formula, space group, system, expt., functional, remark, volume [Å³/atom]
Si6C5Ge, Cm, at 12 GPa, -, PBE, -, 11.3
CsKHfF6, P3m1, -, -, PBE, -, 18.8
hexagonal close-packed osmium, -, under an applied pressure of 2.5 GPa, Os (P63/mmc) at ambient pressure: volume = 13.99 Å³/atom (diffraction), PBE, -, 14.0
AlB3N3P, P3m1, -, -, PBE+D3(BJ), -, 10.9
RuCo2Pt2Si10, I4mm, under an applied pressure of 12 GPa, -, PBEsol, -, 13.4
ScCu2InO4, P-3m1, -3% biaxial strain in the (0001) plane, -, MACE-MPA-0 (machine-learned potential), -, 13.1
ordered Hf0.5Zr0.5NiSi2, Pm, "biaxial ε_∥ = +3%, (001) plane", -, PET-OMat-S (machine-learned potential), -, 14.7
Si, Ia-3, -1% biaxial strain in the (001) plane, unstrained Si (Ia-3): volume = 18.26 Å³/atom (diffraction), PET-OMAD-S (machine-learned potential), -, 17.7
Zn3Al2Ge3N8, Cmm2, under an applied pressure of 2.5 GPa, -, SevenNet-0 (machine-learned potential), -, 11.6
Ga4AlNAs4, R3m, -, -, GFN1-xTB (tight binding), -, 21.3
WTiO4, Pnc2, -0.8% uniaxial deformation along [100], -, PBEsol, -, 10.7
Ge2In2STe4, Cm, under an applied pressure of 2 GPa, -, LDA, -, 25.6
ordered CdS0.5Se0.25Te0.25, P3m1, -, -, Stillinger-Weber (force field), -, 27.6
SiZr2TiO8, Pmm2, -, -, MACE-MPA-0 (machine-learned potential), -, 10.8
BiNbTe4, Imma, -, -, r2SCAN, -, 34.7
CrMoB8, C2/m, -, -, LDA, -, 7.7
Pb6S3SeTe2, P2/m, "biaxial ε_∥ = -1.5%, (001) plane", -, PBE, -, 29.9
ordered W0.25Mo0.75S2, Imm2, -, -, GFN1-xTB (tight binding), doubtful: it relaxed to a cell whose proportions differ from the given one's by over 8%, 17.6
PtCo2Ni, P3m1, -1.6% uniaxial deformation along [1-100], -, MACE-MPA-0 (machine-learned potential), -, 12.4
ordered WS0.75SeTe0.25, Cm, -1.6% uniaxial deformation along [010], -, GFN1-xTB (tight binding), -, 17.9
Dy6Ni13Zn4, Im-3m, -, -, PBE, -, 15.5
SnBr4, P-43m, -, SnBr4 (P21/c): volume = 38.96 Å³/atom (diffraction), LDA, -, 31.8
ordered In0.5Ga0.5Sb, P3m1, -1.2% uniaxial deformation along [11-20], -, LDA, -, 30.6
Au2Cu2In, P3m1, -, -, PBEsol, -, 16.0